Computed values

Q: What does PBE+D3(BJ) give for orthorhombic Ca1 F4 Zn1 (space group Cmmm, no. 65)?
A: The energy of formation is -3.10 eV per atom.

Q: What does DFT (PBEsol) give for marcasite-type CoSb$_{2}$?
A: The energy of formation is -0.19 eV per atom.
When CoSb2 (P21/c) is measured, the formation enthalpy is -54 kJ/mol (298 K).

Q: What does PET-OMAD-S (machine-learned potential) give for rhombohedral Nb1 Ta1 (space group R-3m, no. 166)?
A: The energy of formation is 0.30 eV per atom.

Q: What does DFT (PBEsol) give for monoclinic Ni1 Si4 Ti2 V1 (space group Pm, no. 6) (remark: doubtful: it includes the strain energy of another functional's geometry)?
A: The energy of formation is -0.52 eV per atom.

Task: estimate the DFT (PBEsol) result for fluorite-type PtSn$_{2}$.
Answer: energy of formation -0.49 eV per atom

Task: estimate the SevenNet-l3i5 (machine-learned potential) result for tetragonal Al1 Ga1 P2 (space group P-4m2, no. 115).
Answer: energy of formation -0.54 eV per atom

Q: What does PBE+D3 give for Mg2CdZnO4 (space group Pm) (remark: doubtful: it includes the strain energy of another functional's geometry)?
A: The energy of formation is -1.92 eV per atom.

Q: What does DFT (PBEsol) give for MgSnAs2 (space group Ima2)?
A: The energy of formation is -0.12 eV per atom.

Task: estimate the PET-OMat-S (machine-learned potential) result for SiGe (space group P3m1).
Answer: energy of formation 0.03 eV per atom

Q: What does DFT-LDA give for Ga3P2As (space group Imm2)?
A: The energy of formation is -0.38 eV per atom.

Task: estimate the DFT (PBE) result for Nb2MnP (space group I-4).
Answer: energy of formation -0.56 eV per atom

Q: What does PBE+U give for CoVP2O8 (space group P21/m)?
A: The energy of formation is -2.42 eV per atom.

Q: What does PBE+rVV10L give for trigonal Bi3 Se1 Te2 (space group P-3m1, no. 164) (remark: doubtful: it includes the strain energy of another functional's geometry)?
A: The energy of formation is -0.22 eV per atom.

Q: What does rev-vdW-DF2 give for TiHfS2Se2 (space group P3m1)?
A: The energy of formation is -1.41 eV per atom.

Q: What does DFT (PBE) give for tetragonal Mo1 N2 Ta1 (space group P4/mmm, no. 123) (remark: doubtful: it includes the strain energy of another functional's geometry)?
A: The energy of formation is -0.47 eV per atom.

Task: estimate the SevenNet-l3i5 (machine-learned potential) result for rhombohedral Al2 Ba1 O6 Ti1 (space group R32, no. 155).
Answer: energy of formation -2.66 eV per atom

Task: estimate the DFT (PBE) result for cubic Mg3 P2 (space group Ia-3, no. 206).
Answer: energy of formation -0.70 eV per atom
When Mg3 P2 (Ia-3) is measured, the formation enthalpy is -464.42 kJ/mol (298 K).

Task: estimate the DFT (PBE) result for rhombohedral C2 Hf4 N3 Ti1 (space group R3m, no. 160) (remark: doubtful: it includes the strain energy of another functional's geometry).
Answer: energy of formation -1.57 eV per atom

Q: What does SCAN give for gamma′-Fe$_{4}$C (space group Pm-3m, no. 221) (remark: doubtful: it includes the strain energy of another functional's geometry)?
A: The energy of formation is 0.12 eV per atom.

Task: estimate the r2SCAN meta-GGA result for rock-salt NbC (space group Fm-3m).
Answer: energy of formation -0.70 eV per atom
Experimentally, it has a formation enthalpy of -141 kJ/mol.

Task: estimate the DFT (PBE) result for monoclinic As2 Bi1 Cl2 V1 (space group Pm, no. 6) (remark: doubtful: it includes the strain energy of another functional's geometry).
Answer: energy of formation -0.39 eV per atom

Q: What does DFT (PBEsol) give for trigonal As2 O6 Pb1 (space group P-31m, no. 162)?
A: The energy of formation is -1.38 eV per atom.

Task: estimate the DFT (PBEsol) result for Pb2Zn3S4Se (space group Imm2).
Answer: energy of formation -0.53 eV per atom

Task: estimate the DFT-LDA result for GePbCSn (space group R3m).
Answer: energy of formation 0.86 eV per atom

Task: estimate the SevenNet-0 (machine-learned potential) result for tetragonal Br1 F1 Tl2 (space group P4/mmm, no. 123).
Answer: energy of formation -1.22 eV per atom

Q: What does r2SCAN meta-GGA give for Sn3Ge5 (space group P-43m) (remark: doubtful: it includes the strain energy of another functional's geometry)?
A: The energy of formation is 0.04 eV per atom.

Q: What does DFT (PBE) give for orthorhombic Al5 Ti2 W1 (space group Pmm2, no. 25) (remark: doubtful: it includes the strain energy of another functional's geometry)?
A: The energy of formation is -0.26 eV per atom.

Q: What does DFT-LDA give for rhombohedral C2 Hf1 Ta1 (space group R-3m, no. 166) (remark: doubtful: it includes the strain energy of another functional's geometry)?
A: The energy of formation is -0.94 eV per atom.

Task: estimate the PBE+D3 result for ZnSnO2 (space group P4/nmm) (remark: doubtful: it includes the strain energy of another functional's geometry).
Answer: energy of formation -1.21 eV per atom

Q: What does DFT (PBE) give for K3Ta2NbS9 (space group P4/mmm) (remark: doubtful: it includes the strain energy of another functional's geometry)?
A: The energy of formation is -0.97 eV per atom.

Task: estimate the DFT-LDA result for monoclinic Hf1 Nb1 O4 (space group P2$_{1}$, no. 4).
Answer: energy of formation -3.49 eV per atom

Q: What does PW91 give for C40 CrSi$_{2}$?
A: The energy of formation is -0.30 eV per atom.
Measurements on CrSi2 (P6222) find a formation enthalpy of -77.3 kJ/mol (298 K).